Calculated properties

When rutile-type RhO2 is calculated with vdW-DF-cx, the density of states N(E) averaged over approximately E_F ± 0.2 eV is 0.620 states/eV per atom.
We ran LDA on rutile-type RuO2 (+1% strain along [001], no Poisson relaxation) and found that its density of states N(E) averaged over approximately E_F ± 0.2 eV is 0.558 states/eV per atom, its strain energy per atom is 1.645 meV atom⁻¹ and its uniaxial stress (tension positive) is 6.115 GPa.
We ran r2SCAN+rVV10 on ScNi (space group Pm-3m) (at 8 GPa) and found that its density of states N(E) averaged over approximately E_F ± 0.2 eV is 0.583 states/eV per atom and its average electron speed at the Fermi level is 6.733 10⁵ m/s.
When Ti2ZrC3 (space group I4/mmm, tetragonal) is calculated with optB88-vdW, the density of states N(E) averaged over approximately E_F ± 0.2 eV is 0.137 states/eV per atom.
We ran r2SCAN on TiTaN (space group P3m1, trigonal) (in the TiWN lattice) and found that its density of states N(E) averaged over approximately E_F ± 0.2 eV is 0.237 states/eV per atom and its average electron speed at the Fermi level is 4.440 10⁵ m/s.
We ran r2SCAN+rVV10 on YAg (space group Pm-3m) and found that its density of states N(E) averaged over approximately E_F ± 0.2 eV is 0.589 states/eV per atom and its average electron speed at the Fermi level is 6.061 10⁵ m/s.
As measured, MgB2 (P6/mmm) has a plasma energy of 6.3 eV (roughly, along c, from the spectral weight below 1.7 eV, at room temperature, by ellipsometry and reflectivity, on a single crystal). As measured, unstrained MgB2 (P6/mmm) has a plasma energy of 6.3 eV (in the basal plane, 295 K, ellipsometry and reflectivity). When hexagonal MgB2 (-1.6% [0001] uniaxial strain) is calculated with r2SCAN, the density of states N(E) averaged over approximately E_F ± 0.2 eV is 0.217 states/eV per atom, the average electron speed at the Fermi level is 8.813 10⁵ m/s, the ħω_p (directional average) is 7.182 eV, the ħω_p,ab is 7.203 eV, the Drude plasma energy ħω_p along the c axis is 7.140 eV and the directionally averaged resistivity–mean free path product is 9.196 10⁻¹⁶ Ω m².
When Rh (space group Fm-3m, cubic) is calculated with LDA (VWN), the density of states N(E) averaged over approximately E_F ± 0.2 eV is 1.267 states/eV per atom and the average electron speed at the Fermi level is 6.234 10⁵ m/s.
When Sn2Co (space group I4/mcm, tetragonal) is calculated with r2SCAN, the density of states N(E) averaged over approximately E_F ± 0.2 eV is 0.455 states/eV per atom, the ħω_p (directional average) is 4.638 eV, the ħω_p,ab is 4.989 eV, the Drude plasma energy ħω_p along the c axis is 3.839 eV, the directionally averaged resistivity–mean free path product is 14.03 10⁻¹⁶ Ω m² and the ρλ perpendicular to the c-axis is 12.19 10⁻¹⁶ Ω m².
We ran LDA (VWN) on VNbCN (space group R3m, rhombohedral) and found that its density of states N(E) averaged over approximately E_F ± 0.2 eV is 0.427 states/eV per atom and its average electron speed at the Fermi level is 4.615 10⁵ m/s.
When AgAuSn2 (space group P-3m1, trigonal) is calculated with r2SCAN, the density of states N(E) averaged over approximately E_F ± 0.2 eV is 0.352 states/eV per atom, the average electron speed at the Fermi level is 10.54 10⁵ m/s, the shear modulus (VRH average) is 20.84 GPa, the isotropic Young's modulus in the Voigt–Reuss–Hill (VRH) scheme is 56.99 GPa, the elastic stiffness coefficient c11 is 95.74 GPa and the elastic stiffness coefficient c12 is 70.20 GPa.
When AuCd-type MoPt is calculated with r2SCAN, the density of states N(E) averaged over approximately E_F ± 0.2 eV is 0.631 states/eV per atom, the average electron speed at the Fermi level is 4.130 10⁵ m/s, the ħω_p (directional average) is 5.271 eV and the directionally averaged resistivity–mean free path product is 9.749 10⁻¹⁶ Ω m².
We ran PW91 on cubic antiperovskite MgCNi3 and found that its density of states N(E) averaged over approximately E_F ± 0.2 eV is 0.878 states/eV per atom.
We ran AM05 on Nb2SC MAX phase (space group P63/mmc) and found that its density of states N(E) averaged over approximately E_F ± 0.2 eV is 0.414 states/eV per atom.
We ran LDA on D022 NbAl3 and found that its density of states N(E) averaged over approximately E_F ± 0.2 eV is 0.135 states/eV per atom.
When AlB2-type YB2 (biaxially strained by -0.75% in the (10-10) plane) is calculated with r2SCAN, the density of states N(E) averaged over approximately E_F ± 0.2 eV is 0.282 states/eV per atom, the average electron speed at the Fermi level is 6.516 10⁵ m/s, the strain energy per atom is 1.796 meV atom⁻¹ and the half-trace of the in-plane stress tensor (compression negative) is -3.222 GPa.